compound & space group & system & functional & volume [Å³/atom] & lab value \\
\hline
L12 FeNi₃ & No. 221 & - & r2SCAN meta-GGA & 10.8 & volume 11.14 Å³/atom (diffraction) \\
BaMnNb₄O₈ & No. 83 & - & r2SCAN meta-GGA & 12.6 & - \\
Ti3AlP4 & P-6m2 & - & r²SCAN+rVV10 & 15.5 & - \\
bismuth & No. 141 & - & DFT (PBEsol) & 32.1 & Bi (R-3m): volume 34.99 Å³/atom (4 K, diffraction) \\
NiIn₂O₅ & No. 135 & - & r²SCAN+U & 11.5 & - \\
Cs3AuSn4 & P-4m2 & - & r2SCAN meta-GGA & 44.8 & - \\
La₂NiHfO₆ & No. 14 & - & r²SCAN+U+rVV10 & 12.9 & - \\
NbRuIn₂Sn₃ & No. 64 & - & r2SCAN meta-GGA & 22.6 & - \\
Sr₃Ti₂VN₆ & No. 129 & - & r2SCAN meta-GGA & 14.3 & - \\
Fr₄MnCl₆ & No. 167 & - & r²SCAN+U & 37.9 & - \\
LiHoCdP₂ & No. 119 & - & r2SCAN meta-GGA & 18.7 & - \\
BaCeCl₅ & No. 15 & - & r²SCAN+U & 27.4 & - \\
Ta₃Be₁₂C₁₀ & No. 123 & - & r2SCAN meta-GGA & 7.9 & - \\
KBe₄P₃ & No. 123 & - & r2SCAN meta-GGA & 15.7 & - \\
NaBaSb & No. 189 & - & r²SCAN+rVV10 & 34.9 & - \\
SiSe & P42/ncm & - & r²SCAN+rVV10 & 26.6 & - \\
scandium tellurate & No. 163 & treated as non-magnetic & r²SCAN+rVV10 & 11.7 & - \\
Co2O3 & I-4m2 & - & r²SCAN+U+rVV10 & 11.5 & - \\
NaCdBi & No. 62 & - & r²SCAN+rVV10 & 28.1 & - \\
PdGeSb₂S₆ & No. 2 & - & r²SCAN+rVV10 & 24.6 & - \\
Hf₂WO₇ & No. 14 & treated as non-magnetic & r²SCAN+rVV10 & 12.2 & - \\
chromium(II) sulfide & No. 131 & - & r2SCAN meta-GGA & 20.2 & CrS (P63/mmc): volume 14.81 Å³/atom (diffraction) \\
BaSnNbN₃ & No. 19 & - & r2SCAN meta-GGA & 19.1 & - \\
MgTi₃Se₆ & No. 11 & - & r²SCAN+rVV10 & 21.3 & - \\
ordered Sr₀.₅Ca₀.₅HfO₃ & No. 63 & - & r2SCAN meta-GGA & 13.2 & - \\
HgNi5O6 & R-3m & - & r²SCAN+U & 10.2 & - \\
Fe₉(OH)₂₇·5H₂O & No. 1 & - & r²SCAN+U+rVV10 & 7.8 & - \\
Cu₇V₂O₆ & No. 147 & - & r²SCAN+U & 10.6 & - \\
Zr4W4Re5 & C2/m & - & r2SCAN meta-GGA & 17.5 & - \\
SnSi₆ & No. 164 & - & r2SCAN meta-GGA & 21.3 & - \\
MgZn2BeTe4 & I-4 & - & r2SCAN meta-GGA & 28.2 & - \\
LiBaMgSbTe & No. 62 & - & HSE06+D3 & 28.3 & - \\